Computed values

BrISi₂ (space group P3m1, no. 156); r2SCAN+D4; mass density: 3.74 g cm⁻³; E_hull (compound itself excluded from the hull): 93 meV per atom
Na₂Pb₂SrTe₄ (space group R3̄m, no. 166); r2SCAN; cell volume per atom: 35 A^3/atom
BaCdLi₅ (space group P4/mmm, no. 123); r2SCAN+rVV10; E_f: 0.0 eV per atom
YAlO3 (space group R-3c); r2SCAN; cell volume per atom: 10 A^3/atom [experiment: YAlO3 (P63/mmc): volume = 12.34 Å³/atom (diffraction)]
B₃Ba₄N₆Na (space group Im3̄m, no. 229); r2SCAN; calculated band gap: 2.6 eV
alpha-gold monoselenide; r2SCAN+rVV10, for the best-conducting or the mean polarisation; Epl of the lowest plasmon mode (best-conducting or average polarization): 10.12 eV
OsB (osmium monoboride) (space group P6₃/mmc, no. 194); r2SCAN; total magnetic moment per atom: 0.0 μB/atom
KOCN (potassium cyanate) (space group R3m, no. 160); HSE06; calculated band gap: 5.8 eV